Simulation summary

We ran LDA on MgMn5SSe5 [Cm] (on the lattice of Ca5MgSSe5) (remark: doubtful: the gap is so narrow that the bands may be crossed or inverted) and found that its theoretical band gap is 0.07 eV. In the lab, ZnTe (P63mc) shows a band gap of 2.3 eV (nanostructure, micro-photoluminescence of single nanowires at room temperature). When wurtzite ZnTe [P63mc] (+1.5% biaxial strain in the (10-10) plane, other dimensions held) is calculated with HSEsol, the theoretical band gap is 1.92 eV.